r²SCAN+rVV10 predicts that Au(111) (Fm3̄m) on top of ZnSe(111)A (F4̄3m), fit 3 (remark: this method failed a lab check: work of separation) has an interface separation energy of 1.31 J m-2. r²SCAN+rVV10 with HSE06 band edges gives a film of ZnTiO₃(101̄4) (R3̄) on MgWO₄(110) (P2/c) a ΔEv (ZnTiO₃ relative to MgWO₄) of 0.783 eV and a ΔEc (ZnTiO₃ relative to MgWO₄) of 0.730 eV. r²SCAN+rVV10 gives LiI(110) (Fm3̄m) on top of CaSnO₃(010) (Pnma) an interface separation energy of 0.821 J m-2, a shortest film–substrate distance of 1.87 angstrom and an interfacial dipole shift of 0.563 eV. r²SCAN+rVV10 with HSE06 band edges gives a film of RbF(100) (Fm3̄m) on SrTiO₃(110) (Pm3̄m), fit 3 a ΔEv (RbF relative to SrTiO₃) of -2.82 eV and a ΔEc (RbF relative to SrTiO₃) of 1.59 eV. r²SCAN+rVV10 gives YCu₅(101̄0) (P6/mmm) on top of ZnS(110) (F4̄3m) a shortest film–substrate distance of 2.35 angstrom and an interfacial dipole shift of -1.02 eV. r²SCAN+rVV10 with HSE06 band edges predicts that NdSe(100) (Fm3̄m) deposited on Ca₂Si(100) (Pnma) (remark: this method failed a lab check: a barrier's change between two metals on one substrate; 4f levels left out) has an n-type SBH of 0.299 eV and a p-type SBH of 0.377 eV. r²SCAN+rVV10 gives I4/mcm Nb5Si3(100) on Fm-3m MgS(100) a shortest film–substrate distance of 2.43 angstrom and an interfacial dipole shift of 0.482 eV. r²SCAN+rVV10 predicts that NbAs₂(101̄) (C2/m) on top of Y₂SiO₅(201̄) (C2/c) (remark: this method failed a lab check: work of separation) has an interface separation energy of 0.762 J m-2. r²SCAN+rVV10 predicts that MoSe₂(0001) (P6₃/mmc) on top of Sr₄As₂O(001) (I4/mmm) has an interface separation energy of 0.495 J m-2, a shortest film–substrate distance of 3.15 angstrom and an interfacial dipole shift of 1.01 eV. DFT-r2SCAN predicts that Bi1 Ga1 Ge6 O16 (Pmmn, orthorhombic) has a calculated density of 6.78 g cm⁻³, a decomposition energy (negative if stable) of 52 meV/atom and a cohesion energy of 4.75 eV/atom. r²SCAN+rVV10 with HSE06 band edges predicts that monolayer WS₂ supported on Ru(112̄0) (remark: this method failed a lab check: a barrier's change between two contacts, against spectra) has an n-type SBH of 0.895 eV and a p-type SBH of 1.17 eV. r²SCAN+rVV10 predicts that monolayer MoSSe (Se side down) supported on In(101) has a work of separation without relaxation of 0.434 J m-2, a monolayer–substrate separation of 3.23 angstrom, a contact work function of 3.88 eV and a vacuum level change (sheet-covered minus bare surface) of 1.04 eV. r²SCAN+rVV10 predicts that Pt(111) (Fm3̄m) on top of AlF₃(0001) (R3̄c) (remark: this method failed a lab check: work of separation) has an interface separation energy of 0.470 J m-2. r²SCAN+rVV10 predicts that monolayer arsenene supported on Ag(100) has a work of separation without relaxation of 0.801 J m-2, a monolayer–substrate separation of 2.53 angstrom, a contact work function of 4.32 eV and a vacuum level change (sheet-covered minus bare surface) of -0.149 eV. r²SCAN+rVV10 with HSE06 band edges predicts that a film of CaS(100) (Fm3̄m) on Au₂O₃(110) (Fdd2) has a ΔEv (CaS relative to Au₂O₃) of 0.155 eV and a ΔEc (CaS relative to Au₂O₃) of 1.05 eV. r²SCAN+rVV10 with HSE06 band edges predicts that a film of YAlO₃(001) (Pnma) on Y₂O₃(110) (Ia3̄) has a ΔEv (YAlO₃ relative to Y₂O₃) of -0.130 eV and a ΔEc (YAlO₃ relative to Y₂O₃) of 1.55 eV. r²SCAN+rVV10 with HSE06 band edges predicts that I4/mmm La2BiO2(103) on Fm-3m Rb2S(111) (remark: this method failed a lab check: a barrier's change between two metals on one substrate) has an n-type SBH of 0.477 eV and a p-type SBH of 2.48 eV. r²SCAN+rVV10 gives Pd₅B₂(100) (C2/c) on top of K₂Te(111) (Fm3̄m) a shortest film–substrate distance of 2.74 angstrom and an interfacial dipole shift of 2.89 eV. r²SCAN+rVV10 gives LaRh(010) (Cmcm) on top of CdSnAs₂(100) (I4̄2d), fit 2 (remark: this method failed a lab check: work of separation) an interface separation energy of 1.70 J m-2. r²SCAN+rVV10 gives Pd₃Sn(111) (Pm3̄m) on top of BAs(111)B (F4̄3m), fit 2 a shortest film–substrate distance of 1.93 angstrom and an interfacial dipole shift of -0.410 eV. r²SCAN+rVV10 with HSE06 band edges predicts that I41md TaP(101) on Cm B4C(010) (remark: this method failed a lab check: a barrier's change between two metals on one substrate) has an n-type SBH of 1.96 eV and a p-type SBH of 1.82 eV. r²SCAN+rVV10 predicts that C1 N2 V6 (P312, trigonal) has a computed band gap of 0.00 eV. Experimentally, ScSb (Fm-3m) has a formation enthalpy of -224 kJ/mol (298 K, direct synthesis calorimetry). DFT-r2SCAN gives B1 ScSb a formation enthalpy of -1.12 eV/atom. r²SCAN+rVV10 with HSE06 band edges gives a film of Al₂O₃(011̄2) (R3̄c) on CdTe(110) (F4̄3m) a ΔEv (Al₂O₃ relative to CdTe) of -3.03 eV and a ΔEc (Al₂O₃ relative to CdTe) of 3.87 eV. r²SCAN+rVV10 with HSE06 band edges gives a film of Na₃As(0001) (P6₃/mmc) on SrZrO₃(100) (Pm3̄m) a ΔEv (Na₃As relative to SrZrO₃) of 2.65 eV and a ΔEc (Na₃As relative to SrZrO₃) of -1.48 eV. r²SCAN+rVV10 gives Pt(100) (Fm3̄m) on top of BaZrO₃(100) (Pm3̄m) a shortest film–substrate distance of 2.10 angstrom and an interfacial dipole shift of 1.73 eV. r²SCAN+rVV10 with HSE06 band edges predicts that a film of SrTiO₃(110) (Pm3̄m) on Ga₂AsP(100) (P4̄m2) [zincblende (110)] has a ΔEv (SrTiO₃ relative to Ga₂AsP) of -3.19 eV and a ΔEc (SrTiO₃ relative to Ga₂AsP) of -1.62 eV. r²SCAN+rVV10 gives BaGeO₃(001) (P2₁2₁2₁) on top of SnO₂(101) (P4₂/mnm) an interface separation energy of 1.49 J m-2, a shortest film–substrate distance of 2.11 angstrom and an interfacial dipole shift of -2.78 eV. r²SCAN+rVV10 gives Ag(111) (Fm3̄m) on top of BaF₂(111) (Fm3̄m) (remark: this method failed a lab check: work of separation) an interface separation energy of 0.425 J m-2. r²SCAN+rVV10 gives Fe(100) (Im3̄m) on top of Sr₃Sn₂O₇(100) (Cmcm) (remark: this method failed a lab check: work of separation) an interface separation energy of 1.09 J m-2. r²SCAN+rVV10 gives P63/mmc TaS2(0001) on Pbam Ru5Si3(100) an interface separation energy of 1.86 J m-2, a shortest film–substrate distance of 2.19 angstrom and a contact potential difference Φ(TaS₂) − Φ(Ru₅Si₃) of 1.51 eV. r²SCAN+rVV10 gives ZrN(100) (Fm3̄m) on top of LaRh(010) (Cmcm) an interface separation energy of 1.23 J m-2, a shortest film–substrate distance of 2.93 angstrom and a contact potential difference Φ(ZrN) − Φ(LaRh) of -0.763 eV.